Formula & Symmetry & System & Method & Remark & Result & measured \\
\hline
HfS$_{8}$Sn$_{2}$V & #12 & in the unit cell of TiVSn$_{2}$S$_{8}$ & DFT-LDA & - & DOS within ~0.4 eV of E$_{F}$ 0.396 states/eV per atom; spin polarization P close to the Fermi level 37.81 %; largest local magnetic moment (spin contribution) 0.859 Bohr magnetons & - \\
ZrPtS2Se2 & P-3m1 & +4.5% shear strain between [1-100] and [11-20] & optB88-vdW & - & DOS within ~0.4 eV of E$_{F}$ 0.154 states/eV per atom & - \\
Y2CoSn8 & P4/mmm & - & DFT (PBEsol) & - & DOS within ~0.4 eV of E$_{F}$ 0.545 states/eV per atom & - \\
Al$_{8}$CoNi$_{7}$ & #47 & - & DFT (PBEsol) & - & DOS within ~0.4 eV of E$_{F}$ 0.477 states/eV per atom; spin polarization P close to the Fermi level -2.06 %; largest local magnetic moment (spin contribution) 0.397 Bohr magnetons & - \\
Mo$_{2}$N$_{3}$W & #36 & +1.5% equibiaxial strain in (001), other strain components zero & r2SCAN meta-GGA & - & DOS within ~0.4 eV of E$_{F}$ 0.461 states/eV per atom; ΔE vs. the undeformed cell 10.82 meV atom⁻¹; average in-plane stress (σ$_{xx}$ + σ$_{yy}$)/2 (tensile > 0) 11.55 GPa & - \\
HfN$_{6}$Zr$_{5}$ & #12 & - & r2SCAN meta-GGA & - & DOS within ~0.4 eV of E$_{F}$ 0.319 states/eV per atom & - \\
TiHf2NbO8 & P2 & +1.5% uniaxial strain along [010] & r2SCAN meta-GGA & doubtful: the average over energy may be far from the value at the Fermi level itself, and can even change the other way & DOS within ~0.4 eV of E$_{F}$ 0.220 states/eV per atom; spin polarization P close to the Fermi level 81.55 % & - \\
GaTe$_{2}$Tl & #140 & - & DFT-LDA & - & DOS within ~0.4 eV of E$_{F}$ 0.324 states/eV per atom & - \\
HfZrCN & Pm & - & DFT (PBE) & - & DOS within ~0.4 eV of E$_{F}$ 0.236 states/eV per atom & - \\
O$_{8}$Ti$_{2}$VW & #47 & - & DFT-LDA & doubtful: the average over energy may be far from the value at the Fermi level itself, and can even change the other way & DOS within ~0.4 eV of E$_{F}$ 0.504 states/eV per atom; spin polarization P close to the Fermi level 25.97 % & - \\
SnTe2 & Fd-3m & +3% biaxial strain in the (001) plane & AM05 & - & DOS within ~0.4 eV of E$_{F}$ 0.627 states/eV per atom & - \\
Co$_{3}$NiSi$_{8}$ & #47 & uniaxial strain ε = +3% along [001] & DFT-LDA & - & DOS within ~0.4 eV of E$_{F}$ 0.288 states/eV per atom & - \\
Mn$_{3}$NSn & #166 & - & DFT-LDA & - & DOS within ~0.4 eV of E$_{F}$ 0.869 states/eV per atom; largest local magnetic moment (spin contribution) 2.025 Bohr magnetons & Mn3NSn (Pm-3m): ordered moment = 2.5 μB (powder, for Mn, 250 K, neutron diffraction) \\
Ge$_{3}$Ta$_{2}$W & #63 & - & DFT (PBE) & - & DOS within ~0.4 eV of E$_{F}$ 0.652 states/eV per atom & - \\
Si3C2Ge & P3m1 & at 4 GPa & MS2 & doubtful: the average over energy may be far from the value at the Fermi level itself, and can even change the other way & DOS within ~0.4 eV of E$_{F}$ 0.197 states/eV per atom & - \\
ScB12 & Fm-3m & -2.25% biaxial strain in the (110) plane & DFT (PBE) & - & DOS within ~0.4 eV of E$_{F}$ 0.077 states/eV per atom & - \\
Al$_{2}$Co$_{6}$HfNbTa$_{2}$ & #156 & - & DFT (PBEsol) & - & DOS within ~0.4 eV of E$_{F}$ 1.196 states/eV per atom & - \\
CN$_{3}$Nb$_{4}$ & #156 & - & DFT-LDA & - & DOS within ~0.4 eV of E$_{F}$ 0.406 states/eV per atom & - \\
O$_{8}$TiV$_{2}$W & #6 & [010]–[001] shear strain: +3.6% & RPBE & - & DOS within ~0.4 eV of E$_{F}$ 0.370 states/eV per atom; spin polarization P close to the Fermi level 75.14 %; largest local magnetic moment (spin contribution) 1.552 Bohr magnetons & - \\
Fe2InO4 & R-3m & spins ferromagnetic & DFT (PBE) & - & DOS within ~0.4 eV of E$_{F}$ 0.432 states/eV per atom; spin polarization P close to the Fermi level -81.45 %; largest local magnetic moment (spin contribution) 3.878 Bohr magnetons & - \\
IrMoO5 & Pmma & - & MS2 & - & DOS within ~0.4 eV of E$_{F}$ 0.351 states/eV per atom & - \\
N$_{2}$VW & #187 & - & r2SCAN meta-GGA & - & DOS within ~0.4 eV of E$_{F}$ 0.345 states/eV per atom & - \\
CMoNTa & #156 & - & TPSS & - & DOS within ~0.4 eV of E$_{F}$ 0.310 states/eV per atom & - \\
S$_{8}$Sn$_{3}$Ti & #6 & (001)-plane biaxial strain: +1.6% & vdW-DF-cx & - & DOS within ~0.4 eV of E$_{F}$ 0.143 states/eV per atom & - \\
CuLaO$_{4}$Sr & #42 & - & DFT (PBEsol) & - & DOS within ~0.4 eV of E$_{F}$ 0.256 states/eV per atom & - \\
AsCuTe & #62 & - & DFT-LDA & - & DOS within ~0.4 eV of E$_{F}$ 0.210 states/eV per atom & - \\
MoReS$_{3}$Se & #156 & - & r²SCAN+D3(BJ)-ATM & - & DOS within ~0.4 eV of E$_{F}$ 0.392 states/eV per atom; spin polarization P close to the Fermi level 26.34 %; largest local magnetic moment (spin contribution) 0.478 Bohr magnetons & - \\
WV3Se6Te2 & P3m1 & on the lattice of WMo3Se6Te2 & rev-vdW-DF2 & - & DOS within ~0.4 eV of E$_{F}$ 0.456 states/eV per atom; spin polarization P close to the Fermi level -20.00 %; largest local magnetic moment (spin contribution) 0.896 Bohr magnetons & - \\
Al$_{3}$C$_{5}$Hf$_{3}$ & #194 & under an applied pressure of 5 GPa & vdW-DF-C09 & - & DOS within ~0.4 eV of E$_{F}$ 0.081 states/eV per atom & - \\
La3In4Cl & I4/mcm & - & DFT (PBEsol) & - & DOS within ~0.4 eV of E$_{F}$ 0.447 states/eV per atom & - \\
WMo2ReS8 & Pmm2 & -1.5% uniaxial strain along [001] & GFN1-xTB (tight binding) & doubtful: the average over energy may be far from the value at the Fermi level itself, and can even change the other way & DOS within ~0.4 eV of E$_{F}$ 0.234 states/eV per atom & - \\
TaNb3S7Te & Cm & - & r²SCAN+rVV10 & - & DOS within ~0.4 eV of E$_{F}$ 0.598 states/eV per atom & - \\